{"compound": "Ti₅NbIr₆(323) surface", "space_group": "Immm, no. 71", "method": "DFT (r2SCAN)", "work function [eV]": 4.0}
{"compound": "Cr₃Ni₇(11-1) surface", "space_group": "C2/m, no. 12", "method": "DFT (r2SCAN)", "work function [eV]": 4.2}
{"compound": "NbV₂(100) surface", "space_group": "Fd-3m, no. 227", "method": "DFT (r2SCAN)", "work function [eV]": 3.9}
{"compound": "Ti₄ZnN₂(10-10) surface", "space_group": "P6₃/mmc, no. 194", "method": "DFT (r2SCAN)", "work function [eV]": 3.7}
{"compound": "Pd₇Se₂(012) surface", "space_group": "P2₁/c, no. 14", "method": "DFT (r2SCAN)", "work function [eV]": 5.0}
{"compound": "TiTa2C", "space_group": "Cmmm", "system": "(021) surface", "method": "r2SCAN+rVV10", "work function [eV]": 4.6}
{"compound": "Zr₆N(11-23) surface", "space_group": "P-3m1, no. 164", "method": "DFT (r2SCAN)", "work function [eV]": 3.2}
{"compound": "TiAs₂(100) surface", "space_group": "Pnnm, no. 58", "method": "DFT (r2SCAN)", "work function [eV]": 4.5}
{"compound": "TiV₂B₄(015) surface", "space_group": "Immm, no. 71", "method": "DFT (r2SCAN)", "work function [eV]": 4.7}
{"compound": "NbRuP(210) surface", "space_group": "Pnma, no. 62", "method": "DFT (r2SCAN)", "work function [eV]": 4.4}
{"compound": "Hf₃Ge(210) surface", "space_group": "P4₂/n, no. 86", "method": "DFT (r2SCAN)", "work function [eV]": 3.6}
{"compound": "Mo₂RuB₂(110) surface", "space_group": "Pnnm, no. 58", "method": "DFT (r2SCAN)", "work function [eV]": 4.2}
{"compound": "HoCo₄Ni(11-20) surface", "space_group": "P-6m2, no. 187", "method": "DFT (r2SCAN)", "work function [eV]": 4.0}
{"compound": "NdDy₃(20-21) surface", "space_group": "P6₃/mmc, no. 194", "method": "r2SCAN+rVV10", "work function [eV]": 3.2}
{"compound": "BaPd3Au2", "space_group": "P6/mmm", "system": "(21-32) surface", "method": "DFT (r2SCAN)", "work function [eV]": 4.1}
{"compound": "perovskite-type ScRh₃B(310) surface", "method": "DFT (r2SCAN)", "work function [eV]": 4.4}
{"compound": "Mn₃Co₄Al(314) surface", "space_group": "I4/mmm, no. 139", "method": "DFT (r2SCAN)", "work function [eV]": 4.3}
{"compound": "Y₂Cu₂In(201) surface", "space_group": "P4/mbm, no. 127", "method": "DFT (r2SCAN)", "work function [eV]": 3.5}
{"compound": "ScRh4In3", "space_group": "I4/mmm", "system": "(100) surface", "method": "DFT (LDA)", "work function [eV]": 4.8}
{"compound": "GaGeO₂(0001) surface", "space_group": "R-3m, no. 166", "method": "DFT (r2SCAN)", "work function [eV]": 4.7}
{"compound": "hcp Y(10-11) surface", "space_group": "P6₃/mmc, no. 194", "method": "DFT (r2SCAN)", "work function [eV]": 3.1, "measured": "Y (P63/mmc): work function 3.1 eV (photoelectric measurement)"}
{"compound": "Ag₂CdZn(103) surface", "space_group": "P4/mmm, no. 123", "method": "r2SCAN+rVV10", "work function [eV]": 4.5}
{"compound": "rhombohedral Y2Fe17", "space_group": "R-3m", "system": "(10-11) surface", "method": "DFT (r2SCAN)", "work function [eV]": 3.8}
{"compound": "Ti₃N₂(010) surface", "space_group": "Immm, no. 71", "method": "DFT (r2SCAN)", "work function [eV]": 3.4}